Simulation summary

Calculations on CdGaMg (I-4m2) with PET-MAD-S 1.6 (machine-learned potential) yield a volume of 23.2 Å³/atom.
Experimentally, In3Sc (Pm-3m) has a volume of 22.18 Å³/atom (diffraction). With GGA-PBEsol, we obtain for AuCu3-type In3Sc (Pm-3m) a volume of 22.1 Å³/atom.
Calculations on ordered Ga0.5Al0.5As0.5Sb0.5 (P3m1) with GGA-PBE yield a volume of 26.7 Å³/atom.
In experiments on unstrained NZr (Fm-3m), the volume is 11.99 Å³/atom (diffraction). Calculations on rock-salt NZr (+1% biaxial strain in the (001) plane) with r²SCAN yield a volume of 12.3 Å³/atom.
With GGA-PBE, we obtain for ordered Mg0.875Zn0.125O (P2/m) a volume of 9.7 Å³/atom.
With rigid-ion Morse (force field), we obtain for ordered Mg0.5Zn0.5O (P3m1) (-1% uniaxial strain along [0001]) a volume of 11.8 Å³/atom.
Experiment gives CNb (Fm-3m) a volume of 11.16 Å³/atom (diffraction). With GGA-PBE, we obtain for B1 CNb a volume of 11.4 Å³/atom.
With GGA-PBEsol, we obtain for ordered Si0.5Ge0.25Sn0.25 (Pmm2) (-1.6% biaxial strain in the (001) plane) a volume of 23.9 Å³/atom.